DFT results

Ag$_{2}$Na in Fd$\bar{3}$m
functional: r²SCAN
volume: 20.7 Å³ per atom
observed: volume = 20.72 Å³/atom (diffraction)

PtBe2 in Fm-3m
functional: HSE
volume: 12.6 Å³ per atom

Cs2BaO2 in I-42d
functional: HSE
volume: 27.5 Å³ per atom

ZnUO$_{4}$ (zinc uranate) in R$\bar{3}$m
functional: r²SCAN+D4
volume: 11.6 Å³ per atom

Sc$_{4}$N$_{2}$S$_{3}$ in C2/m
functional: r²SCAN+rVV10
volume: 17.3 Å³ per atom

Y2SnSbTe2 in P-4m2
functional: r²SCAN+rVV10
volume: 27.8 Å³ per atom

Ba$_{2}$NH (barium nitride hydride) in P$\bar{3}$m1
functional: r²SCAN+rVV10
volume: 22.5 Å³ per atom
observed: Ba2NH (R-3m): volume = 23.97 Å³/atom (293 K, diffraction)

GaCsH$_{4}$ in Imm2
functional: r²SCAN
volume: 20.7 Å³ per atom

AlLiB$_{4}$ in P6/mmm
functional: r²SCAN
volume: 8.6 Å³ per atom

Li2ZrP2 in P-3m1
functional: r²SCAN
volume: 17.1 Å³ per atom

NbCl$_{4}$ (niobium tetrachloride) in C2/m
functional: r²SCAN+D4
volume: 25.0 Å³ per atom
observed: volume = 24.57 Å³/atom (diffraction)

Ir$_{2}$CeB$_{2}$C in I4/mmm
functional: r²SCAN
volume: 12.7 Å³ per atom
observed: volume = 12.79 Å³/atom (diffraction)

yavapaiite-type BaTiP$_{2}$O$_{8}$
functional: r²SCAN
volume: 13.9 Å³ per atom

ZnMg in Fd$\bar{3}$m
functional: r²SCAN
volume: 17.2 Å³ per atom

GaSbO$_{4}$ (gallium antimonate) in P2$_{1}$/c
functional: r²SCAN+rVV10
volume: 10.7 Å³ per atom

CrLi$_{5}$F$_{7}$ in P1
functional: r²SCAN+U
volume: 9.6 Å³ per atom